DFT results

[DFT (r2SCAN)] orthorhombic ruthenium ditelluride, nonmagnetic calculation: calculated lowest direct bandgap = 1.25 eV
[hybrid DFT (HSE06)] trigonal HgCd2Se2S [No. 156]: calculated lowest direct bandgap = 0.79 eV, calculated density = 6.09 g/cm3, E_compound − E_competing phases = 11 meV/atom
[hybrid DFT (HSE06)] triclinic SrZr(PO4)2 [No. 2]: calculated lowest direct bandgap = 6.20 eV
[hybrid DFT (HSE06)] triclinic BaPdP2O7 [No. 2]: calculated lowest direct bandgap = 3.61 eV, calculated band gap with SOC = 3.55 eV
[hybrid DFT (HSE06)] monoclinic Na2Zn2S3 [No. 15]: calculated lowest direct bandgap = 3.40 eV; vs experiment: band gap = 3.6 eV (powder, diffuse reflectance)
[DFT (r2SCAN)] cubic Ra2HoNbO6 [No. 225] (remark: 4f levels left out): calculated lowest direct bandgap = 3.51 eV
[DFT (r2SCAN)] rhombohedral ScInF6 [No. 148]: calculated lowest direct bandgap = 6.91 eV
[hybrid DFT (HSE06)] monoclinic TbAs3S6 [No. 11] (remark: 4f levels left out): calculated lowest direct bandgap = 1.33 eV
[hybrid DFT (HSE06)] orthorhombic cesium ruthenate [No. 62]: calculated lowest direct bandgap = 2.70 eV
[hybrid DFT (HSE06)] monoclinic Na2Cu4S3 [No. 12]: calculated lowest direct bandgap = 0.78 eV
[hybrid DFT (HSE06)] Ag2ZrTeO6 [R-3]: calculated lowest direct bandgap = 3.55 eV
[DFT (r2SCAN)] ferroelectric LiNbO3 [R3c]: calculated lowest direct bandgap = 4.06 eV; vs experiment: smallest direct gap = 4.12 eV (optical absorption)